Compound & Symmetry & Functional & Average volume per atom [Å^3/atom] & measured \\
\hline
monoclinic ScIn$_2$F$_5$ & #15 & r2SCAN & 18.2 & - \\
Ti3Se2 & I4/mmm & r2SCAN+rVV10 & 18.6 & - \\
monoclinic CdSbS$_2$Br & #12 & r2SCAN+rVV10 & 24.5 & volume 24.56 Å³/atom (293 K, diffraction) \\
AlSiO3 & P-31m & r2SCAN & 10.7 & - \\
tetragonal MnGaAlSe$_4$ & #82 & r2SCAN+rVV10 & 24.6 & - \\
tetragonal CaO$_2$ & #139 & r2SCAN & 12.0 & - \\
monoclinic BiMoO$_4$F & #12 & r2SCAN & 17.7 & - \\
hexagonal Ca$_5$V$_3$O$_{13}$ & #176 & r2SCAN & 13.8 & - \\
Ho3SbO3 & C2/m & r2SCAN & 18.1 & volume 18.28 Å³/atom (293 K, diffraction) \\
cubic RuTe$_2$ & - & r2SCAN & 22.3 & volume 21.75 Å³/atom (diffraction) \\
rhombohedral CsBe$_2$(BO$_3$)F$_2$ & #155 & r2SCAN & 13.6 & volume 13.58 Å³/atom (293 K, diffraction) \\
rhombohedral Cs$_4$Bi$_2$CdCl$_{12}$ & #166 & r2SCAN+rVV10 & 31.8 & - \\
orthorhombic Hf(CN$_2$)$_2$ & #60 & r2SCAN & 16.1 & - \\
WP2 & C2/m & r2SCAN & 14.7 & volume 14.60 Å³/atom (diffraction) \\
monoclinic IrBr$_3$ & #12 & r2SCAN+rVV10 & 26.2 & volume 25.96 Å³/atom (diffraction) \\
tetragonal Sr$_2$Ca$_2$BiSbO & #107 & r2SCAN+rVV10 & 27.9 & - \\
kotoite-type Cd$_3$(BO$_3$)$_2$ & - & r2SCAN & 11.8 & volume 11.70 Å³/atom (290 K, diffraction) \\
rhombohedral ZnAl$_{10}$O$_{16}$ & #160 & r2SCAN & 9.3 & - \\
monoclinic Zn(N$_3$)$_2$ & #14 & r2SCAN+rVV10 & 13.3 & - \\
orthorhombic Na$_2$LiAlP$_2$ & #64 & r2SCAN & 18.8 & volume 19.00 Å³/atom (diffraction) \\
rhombohedral Tl$_2$TiTeO$_6$ & #146 & r2SCAN+rVV10 & 16.6 & - \\
SrO & Pm-3m & r2SCAN & 14.9 & SrO (Fm-3m): volume 17.18 Å³/atom (diffraction) \\
NaMnGe2O6 & C2/c & r2SCAN+U & 11.6 & - \\
M′-type SmTaO$_4$ & - & r2SCAN & 12.8 & - \\